Computed values

Within rigid-ion Morse (force field), K2NiF4-type dibarium stannate is found to have a volume of 16.4 Å³ per atom. Experimentally, it has a volume of 16.17 Å³/atom (diffraction).
Within PBEsol, cubic perovskite CaNbO3 (#221) is found to have a volume of 12.9 Å³ per atom.
Within SevenNet-0 (machine-learned potential), F10 Ge3 Hf1 (#47) is found to have a lowest optical phonon at the zone centre (negative if imaginary) of -278.3 cm⁻¹.
Within PBE, Ge1 Si1 (#25) ((001)-plane biaxial strain: +3%, cell clamped out of plane) (remark: doubtful: the gap is so narrow that the bands may be inverted) is found to have an electron effective mass of 0.10 electron masses.